Computed values

When a neutral H vacancy (1-fold site) in K3PdH5 (P4/mbm) (36-atom cell) is calculated with HLE17, the calculated widest gap near the Fermi level is 1.388 eV and the calculated gap between filled and empty levels is 1.388 eV. When LaNiN (P42/mmc) is calculated with PBEsol, the elastic constant C33 is 198.7 GPa, the elastic constant C44 is 39.00 GPa and the Poisson's ratio (Hill average) is 0.344. When a (10-10)-oriented Pd2Bi surface (P-62m) (6.7 Å film) is calculated with r²SCAN, the mean distance to the nearest neighbour is 2.712 Å, the distance between the film's outermost nuclei is 4.639 Å and the shortest distance between two atoms is 2.674 Å. In the lab, CuNb2O6 (phase not stated) shows a band gap of 1.9 eV (powder, p-type, solution combustion synthesis, calcined at 600 C). When an Ag dopant on a Cu site (Ag_Cu) in CuNb2O6 (P-1) (1 in 4) is calculated with HSE06 (remark: not the ground state; doubtful), the calculated widest gap near the Fermi level is 2.120 eV. When a (10-10)-oriented CaY3 surface (P63/mmc) (12.6 Å film) is calculated with LDA, the calculated band gap is 0.0 eV. We ran r²SCAN on Ta3Mo5 (Im-3m) and found that its Poisson's ratio (Hill average) is 0.327, its longitudinal speed of sound in a polycrystal is 5.410 km/s, its transverse speed of sound in a polycrystal is 2.741 km/s and its elastic Debye temperature is 360.2 K. When a Cr dopant on a Mo site (Cr_Mo) in SrMo6Se8 (R-3) (1 in 12) is calculated with r²SCAN, the substitution energy is 0.6 eV. When a (001)-oriented Ba2ScO4 surface (I4/mmm) (19.8 Å film) is calculated with OFR2, the work function is 4.0 eV. We ran MACE-MPA-0 (machine-learned potential) on a (010)-oriented CdSnHg2Se4 surface (Pmn21) (15.0 Å film) and found that its surface energy is 0.1 J/m2. We ran HSE06 on the (11-20) surface of Pd3AuSn6 (R-3m) (4.4 Å film) and found that its density of states within about 0.2 eV of the Fermi level is 0.426 states/eV per atom. We ran EAM (force field) on Au3Ag7 (C2/m) and found that its volume is 17 Å³/atom. In experiments on bulk YbZnSn (P63mc), the band gap is 0 eV (metallic, no gap). When a (10-10)-oriented YbZnSn surface (P63mc) (11.9 Å film) is calculated with HSE06, the calculated band gap is 0.0 eV. We ran r²SCAN on the neutral Al vacancy (V_Al) in Ga2AlN2P (P63mc) (36-atom cell, from the pure elements) and found that its formation energy is 5.2 eV. When a Sc dopant on a Sn site (Sc_Sn) in kesterite Cu2ZnSnS4 (1 in 4) is calculated with HSE06 (remark: doubtful: it includes the strain energy of another functional's geometry), the substitution energy is -2.4 eV. When undoped SiO2 (quartz, P3121) is measured, the band gap is 9.0 eV (approximate). We ran HSE06 on an Au dopant on a Si site (Au_Si) (site 2 of 2) in SiO2 (P212121) (1 in 16) and found that its calculated widest gap near the Fermi level is 3.315 eV, its calculated gap between filled and empty levels is 1.269 eV, its net spin moment of the cell is 1 μB and its largest spin moment on one atom is 0.307 μB. When a (10-10)-oriented WNi3 surface (P63/mmc) (8.7 Å film) is calculated with LDA (remark: doubtful: it includes the strain energy of another functional's geometry), the surface energy is 2.5 J/m2. We ran PBEsol on Zr2Ti2SiGe3Te4 (Fmm2) and found that its volume is 20 Å³/atom. We ran r²SCAN on the neutral Al vacancy (V_Al) (next to 1 As and 3 P) in Ga2AlP2As (P3m1) (36-atom cell) (remark: doubtful: the moment doesn't fit the electron count, so bands are partly filled on this k-mesh) and found that its net spin moment of the cell is 2.121 μB and its largest spin moment on one atom is 0.274 μB. When Mg4Bi2N (I4/mmm) is calculated with PBEsol, the bulk modulus is 60 GPa. When a (110)-oriented CoNi4 surface (I4/m) (3.9 Å film) is calculated with PBEsol, the net magnetic moment is 0.9 μB/atom. When a (100)-oriented MnFe3 surface (I4/mmm) (3.4 Å film) is calculated with LDA, the net magnetic moment is 3.0 μB/atom. When a (001)-oriented NaCl-type InSe surface (8.7 Å film) is calculated with PET-OMat-S (machine-learned potential), the surface energy is 0.2 J/m2. When the (11-20) surface of Y2ScN3 (P-3m1) (5.0 Å film) is calculated with PBEsol (remark: doubtful), the work function is 3.0 eV. We ran PBEsol on Cu2ZnSiSSe3 (Cm) and found that its mean electron effective mass is 0.11 m_e. We ran MS-PBEl on a (001)-oriented ScPd surface (Cmcm) (8.9 Å film) and found that its density of states within about 0.2 eV of the Fermi level is 0.852 states/eV per atom. When Se substituting for O (site 2 of 2) in AuPO4 (C2/c) (12.5% Se) is calculated with HSE06, the calculated gap between filled and empty levels is 2.453 eV. When In4AlPSb4 (Imm2) is calculated with r²SCAN (remark: doubtful: the gap is so narrow that the bands may be crossed or inverted), the calculated band gap is 0.1 eV. We ran PBEsol on a neutral Mg vacancy (next to 3 Ge, 1 Ir, 4 Mg and 3 Pd) in Mg4IrPdGe2 (P-6m2) (32-atom cell, from the pure elements) and found that its formation energy is 0.7 eV. We ran HISS+SOC on a (100)-oriented Cs5HBr4 surface (I4/mmm) (10.1 Å film) and found that its electron affinity is 1.1 eV. We ran PET-OMat-S+D3(BJ) (machine-learned potential) on a (010)-oriented RhAsS surface (Pca21) (17.3 Å film) and found that its surface energy is 1.8 J/m2. When Cr3W3Os2S8 (P1) is calculated with HSE06, the formation energy is -0.1 eV/atom. We ran LDA on the neutral Pt self-interstitial (Pt_i) in Sr2Pt3Sn (R-3m) (24-atom cell, from the pure elements) (remark: doubtful: it includes the strain energy of another functional's geometry) and found that its formation energy is 2.4 eV.